DFT results

* Hf2Mn3Ge (P6_3/mmc), (10-10) slab, film 4.3 angstroms in thickness: GGA-PBEsol E_surf 2.68 J/m2
* TiNb2V (F-43m), (110) slab, film 9.0 angstroms in thickness: r²SCAN (remark: doubtful: the cells may be in different spin or electronic states, so their differences needn't come from the stated change) net magnetization 0.65 μ_B/atom
* Mg4NiCu2 (R-3m), neutral magnesium antisite on the nickel site, 28-atom simulation cell: HSE mean density of states in a window of roughly ±0.4 eV centred on EF 0.295 states/eV per atom
* half-Heusler TiPtGe (F-43m), Na substituting for Ge, 1 in 8: GGA-PBEsol (remark: doubtful) total spin magnetic moment of the cell 1.074 μB
* CuPtF6 (R-3): GGA-PBEsol mean atomic volume 12.3 Å3/atom; vs measured: CuPtF6 (P-1): volume = 12.28 Å³/atom (diffraction)
* Ir3Ni (P4/mmm): PET-OMat-S (machine-learned potential) mean atomic volume 13.6 Å3/atom
* TaNbNiSi2 (Cm): HSE mean atomic volume 14.0 Å3/atom
* delafossite LaCuO2 (R-3m), molybdenum atom occupying a lanthanum lattice site, substitution level 1/13: GGA-PBEsol (remark: doubtful: differences from other cells or methods may come from unequal k-meshes, smearings or other settings) largest local magnetic moment (spin contribution) 1.615 μB